Calculated properties

* orthorhombic Mg3Cd2Zn3Se8 in #35: PET-OMat-S (machine-learned potential) (remark: without LO-TO splitting) highest optical phonon frequency at Γ 309 cm-1
* rhombohedral Li3AgBr4 in #166: SevenNet-l3i5+D3(BJ) (machine-learned potential) (remark: without LO-TO splitting) highest optical phonon frequency at Γ 331 cm-1
* graphite (C) in #194, (0001) plane strained biaxially by -2.4%: rev-vdW-DF2 (remark: without LO-TO splitting) highest optical phonon frequency at Γ 1711 cm-1; vs expt.: unstrained C (graphite, P63/mmc): highest zone-centre phonon = 1587 cm⁻¹ (single crystal, E1u mode, infrared-active)
* cubic PbGe in #216: r2SCAN (remark: without LO-TO splitting) highest optical phonon frequency at Γ 183 cm-1
* MgNi2O3 in P-3m1, -1% biaxial strain in the (0001) plane: PBEsol (remark: without LO-TO splitting) highest optical phonon frequency at Γ 541 cm-1
* scheelite-type NaO4I, external pressure of 6 GPa: PBE (remark: without LO-TO splitting) highest optical phonon frequency at Γ 814 cm-1; vs expt.: NaO4I (I41/a) at ambient pressure: highest zone-centre phonon = 847.3 cm⁻¹ (powder, 293 K, Raman)
* tetragonal ordered Sn0.1Si0.9 in #119: PBEsol (remark: without LO-TO splitting) highest optical phonon frequency at Γ 491 cm-1
* orthorhombic MgNb2O6 in #65: MACE-MPA-0 (machine-learned potential) (remark: without LO-TO splitting) highest optical phonon frequency at Γ 830 cm-1; vs expt.: MgNb2O6 (Pbcn): highest zone-centre phonon = 906.8 cm⁻¹ (powder, doped, Raman)
* hexagonal LiNa2CuSe2 in #187, (0001) plane strained biaxially by +1%: SevenNet-l3i5 (machine-learned potential) (remark: without LO-TO splitting) highest optical phonon frequency at Γ 408 cm-1
* rhombohedral ordered CoGe0.25Si0.75 in #146: MACE-MPA-0 (machine-learned potential) (remark: without LO-TO splitting) highest optical phonon frequency at Γ 404 cm-1
* Ni2CuSn in F-43m: MACE-MPA-0 (machine-learned potential) (remark: without LO-TO splitting) highest optical phonon frequency at Γ 201 cm-1
* tetragonal ordered AlAs0.5Sb0.5 in #115: PBE+D3(BJ) (remark: without LO-TO splitting) highest optical phonon frequency at Γ 359 cm-1
* AgSbS2 in R3m: PET-OMat-S (machine-learned potential) (remark: without LO-TO splitting) highest optical phonon frequency at Γ 302 cm-1
* trigonal Ni2Al3 in #164, using the Pt2Al3 cell parameters: r2SCAN (remark: without LO-TO splitting) highest optical phonon frequency at Γ 279 cm-1
* stishovite (SiO2) in P42/mnm, at 5 GPa: PBEsol (remark: without LO-TO splitting) highest optical phonon frequency at Γ 947 cm-1; vs expt.: SiO2 (P42/mnm) at ambient pressure: highest zone-centre phonon = 966.2 cm⁻¹ (Raman)
* trigonal YbMg2Bi2 in #164, (0001) plane strained biaxially by -2.4%: PBE (remark: without LO-TO splitting) highest optical phonon frequency at Γ 230 cm-1